## rhombohedral Al1 Ga1 O3 (R3m, No. 160)
rev-vdW-DF2 results
remark: doubtful
average lattice thermal conductivity at room temperature: 6.741 W/m-K
in-plane (⊥ c) lattice thermal conductivity at room temperature: 7.869 W/m-K
average lattice thermal conductivity of the isotopically pure crystal at room temperature: 6.760 W/m-K

## tetragonal Ni1 Pt5 Ti1 (P4/mmm, No. 123)
DFT-PBEsol results
net spin moment: 0.15 μB/atom

## tetragonal Ca1 Mg1 Zn1 (I4mm, No. 107)
SCAN results
average DOS within approximately ±0.2 eV of the Fermi level: 0.492 states/eV per atom
mean Fermi speed: 6.633 10⁵ m/s

## monoclinic Co1 La2 Ni1 Rh2 (C2/m, No. 12)
hybrid DFT (HSE06) results
formation energy per atom: -0.37 eV/atom

## CdZn2SSe2 (Cm), +3% uniaxial strain along [100]
rev-vdW-DF2 results
calculated minimum direct energy gap: 0.692 eV

## Al2BAs3 (P3m1), +2% biaxial strain in the (0001) plane
DFT-PBEsol results
E_strain: 7.895 meV per atom
average in-plane stress (tensile positive): 3.129 GPa

## PtSeTe (P-3m1), -0.75% uniaxial strain along [1-100]
rVV10 results
minimum optical phonon frequency ω_min at the Γ point (imaginary modes negative): 33.83 1/cm

## wurtzite InP, +1.5% uniaxial strain along [1-100]
r2SCAN0 results
average volume per atom: 25.4 Å3/atom
experiment: unstrained InP (F-43m): volume = 25.27 Å³/atom (diffraction)

## HfSi2GeO8 (Cmm2)
r2SCAN-L results
calculated Eg: 2.96 eV

## triclinic Ag1 In1 Mn1 Te3 (P1, No. 1)
DFT (r2SCAN) results
average volume per atom: 33.2 Å3/atom

## hexagonal La1 O3 Y1 (P-6m2, No. 187)
hybrid DFT (HSE06) results
average volume per atom: 20.5 Å3/atom

## tetragonal ordered Zn0.5Hg0.5Sn0.5Ge0.5P2 (I-4, No. 82)
PET-OMat-S (machine-learned potential) results
bulk elastic modulus: 63 GPa